Calculations on CoFeLa₂O₆ (space group C2/m) with r²SCAN+U yield a V/N of 12 A^3/atom.
Calculations on Ba₉Nb₂O₂₄P₄ (space group P3̄m1) with r2SCAN meta-GGA yield a V/N of 16 A^3/atom.
Calculations on simple cubic Bi (space group Pm-3m) (no spin) with r²SCAN+rVV10 yield a V/N of 34 A^3/atom. When Bi (R-3m) is measured, the volume is 35.39 Å³/atom (diffraction).
With r²SCAN+rVV10, we obtain for Cl₃IPd₂ (space group P1) a V/N of 25 A^3/atom.
Calculations on S₈Ti₂W (space group Pm) with r²SCAN+rVV10 yield a V/N of 19 A^3/atom.
With r²SCAN+rVV10, we obtain for HgO₅Te₂ (space group P2₁) a V/N of 16 A^3/atom.
With r²SCAN+rVV10, we obtain for AuBa₂Li₆ (space group P4mm) a V/N of 29 A^3/atom.
Calculations on Lu4ReTe2 (space group I4/mcm) with DFT (PBEsol) yield a V/N of 26 A^3/atom.
With r2SCAN meta-GGA, we obtain for Co₄LaP₉Si₃ (space group R3) a V/N of 14 A^3/atom.
With r2SCAN meta-GGA, we obtain for InK₂Li₃O₄ (space group P2₁/c) a V/N of 13 A^3/atom.
With r2SCAN meta-GGA, we obtain for Li2Pt2B (space group P4/mbm) a V/N of 14 A^3/atom.
Calculations on InLi₂Mg₂ (space group R3m) with r2SCAN meta-GGA yield a V/N of 20 A^3/atom.